First-principles data

Within an estimate of Ce³⁺'s light (PBEsol ΔSCF and a learned potential's force constants, scaled to measurement), SrHgSiS4 (No. 40) is found to have an estimated Ce³⁺ 5d→4f emission energy of 2.93 eV.
SrAl2SiO3N2 (No. 19) was studied in an estimate of Ce³⁺'s light (PBEsol ΔSCF and a learned potential's force constants, scaled to measurement), where its estimated Ce³⁺ 5d→4f emission energy equals 2.93 eV.
CaSc2O4 (No. 62) was studied in an estimate of Ce³⁺'s light (r2SCAN+U ΔSCF and a learned potential's force constants, scaled to measurement), where its estimated Ce³⁺ 5d→4f emission energy equals 2.25 eV.
Ca6SnO8 (No. 225) was studied in an estimate of Ce³⁺'s light (r2SCAN+U ΔSCF and a learned potential's force constants, scaled to measurement), where its estimated Ce³⁺ 5d→4f emission energy equals 2.42 eV.